{"compound": "NV⁻ defect in diamond containing 2.4% carbon-13 and strained by (−1, −1, 0)%", "method": "Our DFT code (PBE, 216 sites) and PyCCE", "average number of nuclear-spin memories per center": 0.835, "Ramsey dephasing time [µs]": 0.601}
{"compound": "PtNiGe", "space_group": "Pnma, No. 62", "method": "r2SCAN", "mean atomic volume [Å^3/atom]": 13.6}
{"compound": "rhombohedral YOF", "space_group": "R-3m", "system": "(0001) surface", "method": "band alignment in G0W0 (on r2SCAN's bands)", "G₀W₀ ionisation potential (IP) [eV]": 8.22, "G0W0 electron affinity of the most stable surface [eV]": 0.58}
{"compound": "spinel Al2CdS4", "method": "r2SCAN+rVV10", "total magnetic moment per atom [Bohr magnetons per atom]": 0.00}
{"compound": "InYF6", "space_group": "P2_1/m, No. 11", "system": "(010) slab", "method": "band alignment (HSE06, as a correction to r2SCAN+rVV10)", "barrier height min(Φe, Φh) from GaAs at the HSE06 level [eV]": -0.05, "HSE06 conduction band offset relative to GaAs for the most stable surface [eV]": -0.05, "hole barrier height Φh from GaAs (HSE06, most stable facet) [eV]": 5.65}
{"compound": "PdZr2SnTe2", "space_group": "P-4m2", "method": "r2SCAN", "mean atomic volume [Å^3/atom]": 22.9}
{"compound": "L12 Ir3Sc", "space_group": "Pm-3m, No. 221", "system": "(111) slab", "method": "PBE", "workfunction [eV]": 4.50}
{"compound": "K3BrCl2", "space_group": "I4/mmm, No. 139", "method": "r2SCAN+rVV10", "self-trapping energy of the hole polaron [eV]": 0.70, "position of the hole polaron level relative to the valence band edge [eV]": 2.29, "hole polaron migration barrier [eV]": 0.22}
{"compound": "SnRbTeCl", "space_group": "Pmn2_1, No. 31", "method": "HSE06", "total magnetic moment per atom [Bohr magnetons per atom]": 0.00}
{"compound": "CsCl-type PdZr", "method": "r2SCAN+rVV10", "mean atomic volume [Å^3/atom]": 18.4}
{"compound": "SiH2P2O6", "space_group": "P-3, No. 147", "method": "DD-r2SCANH", "offset of the lowest direct gap above the band gap computed with DD-r²SCANH [eV]": 0.18}
{"compound": "Au/Pd(100) (T = 330 K, F = 0.002 ML/s)", "method": "VASP (PBE)", "activation energy for terrace diffusion [eV]": 0.601, "barrier for diffusion down a step [eV]": 0.497, "log10 island density (cm^-2)": 12.14, "exposed seed fraction at a nominal coverage of 1 ML [%]": 1.14, "share of atoms swapped into the seed layer [%]": 0.0}
{"compound": "GaAs with 50% GaP, doped with 10^18.3 cm⁻³ Be, grown at 1000 °C with anion share 0.6 and 10^−1 bar of hydrogen, annealed at 550 °C", "method": "VASP (PBEsol)", "log₁₀ of the free-hole density nh in cm⁻³": 18.23, "log10 of the number of compensating elementary charges per cm³": 15.13, "supersaturation Δμ [eV]": -1.01}
{"compound": "NV⁻ in 3C-SiC with cap Sn+Ge+Ge at (+1.6, +0.4, 0)% strain", "method": "r2SCAN energies of spin-polarised determinants", "singlet–triplet splitting E(singlet) − E(triplet) [eV]": 0.13}
{"compound": "perovskite KZnF3", "space_group": "Pm-3m", "method": "HSE06", "computed smallest direct gap [eV]": 8.07}
{"compound": "HgNa2O2", "space_group": "I4/mmm, No. 139", "method": "HSE06", "computed energy gap [eV]": 2.90}
{"compound": "TiS2", "space_group": "P-3m1, No. 164", "method": "PBE", "mean atomic volume [Å^3/atom]": 22.2, "measured": "volume = 18.96 Å³/atom (diffraction)"}
{"compound": "H3CO-Si-S-Si-OH surface dimer (ε = +0.5%)", "method": "VASP (PBE, initial state)", "O(1s) core-electron binding energy shift [eV]": 0.30}
{"compound": "Cr³⁺-activated K2NaGaF6 under 2 GPa", "method": "embedded-cluster CASCI(3,5) on r2SCAN orbitals", "position of the ²E level [eV]": 1.964, "⁴T_2 absorption band maximum [eV]": 1.849, "Stokes shift of the ⁴T_2 state [eV]": 0.320, "Eem [eV]": 1.530}
{"compound": "SrSc4Au4", "space_group": "P4/nmm", "system": "(001) surface", "method": "r2SCAN", "workfunction [eV]": 2.11}
{"compound": "CdLiCsS2", "space_group": "I-4m2, No. 119", "method": "r2SCAN", "ε_elec from r2SCAN": 4.25}
{"compound": "Pt2LuSi2", "space_group": "I4/mmm, No. 139", "method": "r2SCAN+rVV10", "mean atomic volume [Å^3/atom]": 16.6, "measured": "volume = 16.67 Å³/atom (diffraction)"}
{"compound": "InP: InP with 1 P, 1 Si, 1 Zn and 1 H added, and 2 In removed, structure b5159a", "method": "Our DFT code (PBEsol)", "energy referenced to the starting point [eV]": -2.99}
{"compound": "CuMo6S8", "space_group": "P1", "system": "(010) surface", "method": "r2SCAN", "surface energy per unit area [J m-2]": 0.48}